First-principles data

Calculations on trigonal ZnPbSe2 [#156] with DFT (LDA) yield a calculated band gap of 0.48 eV. Calculations on tetragonal Zn2Sn3MgO6 [#99] with r2SCAN+rVV10 yield a ρ of 5.025 g/cm3, a mean nearest-neighbour (NN) spacing of 2.089 Å, an a-axis lattice constant of 3.880 Å, a lattice constant c of 13.33 Å and an average Mg-site bond length (4 nearest neighbors) of 1.953 Å. With PET-OMAD-S (machine-learned potential), we obtain for B2 LiMg a cell volume per atom of 19.8 Å^3/atom. Calculations on Co2PtPdSi2 [P-4m2] (+4.5% uniaxial strain along [001], other dimensions held) with DFT-PBE yield a mean nearest-neighbour (NN) spacing of 2.386 Å, a shortest bond length from Pd to its first coordination sphere of 2.528 Å and a maximum first-shell bond length around palladium of 2.853 Å. With DFT-r2SCAN, we obtain for YPaO4 [I41/amd] (+4.5% biaxial strain in the (001) plane, other dimensions held) an average electronic part of the relative permittivity of 5.067, a long-wavelength index of refraction (isotropic average) of 2.251 and a birefringence (ne − no) of 0.013. With DFT-PBE, we obtain for tetragonal ordered Zr0.5Ti0.5O2 [#113] a harmonic mean of the directional hole effective masses of 2.570 mₑ. Calculations on hexagonal WO3 [#191] with DFT (LDA) yield a harmonic mean of the directional hole effective masses of 1.855 mₑ. With r2SCAN+rVV10, we obtain for monoclinic Ti2SiTe6 [#12] ((001) biaxial strain, ε = +2%) a near-Fermi-level density of states (DOS, window half-width ≈ 0.2 eV) of 0.386 states/eV per atom. With MACE-MPA-0 (machine-learned potential), we obtain for orthorhombic ordered Sn0.25Ge0.5Si0.25O2 [#47] a ΔEf of -1.94 eV/atom. Calculations on Li2WCr3O8 [Cmc21] with DFT-r2SCAN yield a maximum site-projected spin moment of 2.880 Bohr magnetons. Calculations on cubic Al2PdTi [#225] (at 4.5 gigapascals) with DFT-PBE (remark: doubtful) yield a maximum site-projected spin moment of 0.013 Bohr magnetons. Calculations on LiPd2Sn [Fm-3m] with DFT-r2SCAN yield a near-Fermi-level density of states (DOS, window half-width ≈ 0.2 eV) of 0.379 states/eV per atom, a mean Fermi speed of 9.161 10⁵ m/s, a G_VRH of 25.82 GPa, a Hill Young's modulus EH of 72.15 GPa, an elastic constant C11 of 125.5 GPa and an elastic constant C12 of 112.6 GPa. With HSE06@PBE, we obtain for trigonal Mg2SrP2 [#164] a calculated minimum vertical band gap of 2.970 eV. With MS2, we obtain for TaV2MoS6 [R3] (remark: not the ground state; doubtful: it includes the strain energy of another functional's geometry) a ΔEf of -0.94 eV/atom. With DFT-PBEsol, we obtain for double perovskite Ba2MgWO6 [Fm-3m] (-1.6% biaxial strain in the (001) plane) (remark: without LO-TO splitting) a highest optical phonon frequency at Γ of 827 cm^-1. As measured, unstrained Ba2MgWO6 (Fm-3m) has a highest zone-centre phonon of 812 cm⁻¹ (powder, Raman). Calculations on Na6CTe [Pmmm] with PBE+D3 (remark: doubtful: it includes the strain energy of another functional's geometry) yield a ΔEf of 0.22 eV/atom.